Computed values

Compound & Space group & Case & Functional & Remark & Result & measured \\
\hline
In3Al4P2As5 & Cm & neutral Al vacancy (site 1 of 4), 42 atoms per supercell, pure elements as reference & LDA & doubtful: it includes the strain energy of another functional's geometry & defect formation enthalpy ΔH_f 4.42 eV & - \\
Sc2BiO & P4/nmm & neutral Sc vacancy (10-fold site), 32 atoms per supercell, pure elements as reference & GGA-PBEsol & - & defect formation enthalpy ΔH_f 1.39 eV & - \\
ScAgF4 & P2_1/c & - & HISS & - & theoretical minimum direct band gap 5.285 eV & - \\
HfCoGe2 & P4/nmm & (100) surface, 11.3 Å thick & r²SCAN & - & nearest-neighbor distance averaged over all atoms 2.475 Å; height difference between the highest and lowest nuclei in the film 9.948 Å; shortest interatomic distance 2.239 Å & - \\
ordered AgTe0.5S0.5 & Pc & - & r²SCAN & - & lattice constant a 4.352 Å; b-axis lattice constant 5.589 Å; length of lattice vector c 8.743 Å & - \\
Na7Ag5Sb4O16 & P2 & - & PBEsol+D3(BJ) & doubtful: it includes the strain energy of another functional's geometry & alloy formation enthalpy from the P4122 parent compounds Ag3SbO4 and Na3SbO4 -17.29 meV/atom & - \\
CuInS2 & Pna21 & - & LDA & doubtful: it includes the strain energy of another functional's geometry & ΔH_f -0.56 eV per atom & CuInS2 (I-42d): formation enthalpy = -221.7 kJ/mol \\
α-Ta2C & P-3m1 & - & r²SCAN+D3(BJ)-ATM & - & DOS within ~0.4 eV of E_F 0.244 states/eV per atom & - \\
MgPt2Ni & P4/mmm & neutral Mg vacancy, 32-atom simulation cell & r²SCAN+rVV10 & doubtful & total spin magnetic moment of the cell 9.785 μ_B & - \\
LaRuIn5 & P4/mmm & - & r²SCAN-L & - & DOS within ~0.4 eV of E_F 0.442 states/eV per atom & - \\
Ge2Si7C & Imm2 & B dopant on a C site, substituted fraction x = 1/5 & r²SCAN & - & lattice constant a 3.712 Å; b-axis lattice constant 3.757 Å; length of lattice vector c 26.66 Å; mean dopant–neighbour distance over the 4 closest atoms 2.194 Å; ΔV_atom/V_atom 0.516 % & - \\
NiCo2Pd & P3m1 & - & HSE12s & - & DOS within ~0.4 eV of E_F 0.392 states/eV per atom; spin polarization P close to the Fermi level -48.64 %; maximum local spin moment 2.144 μ_B & - \\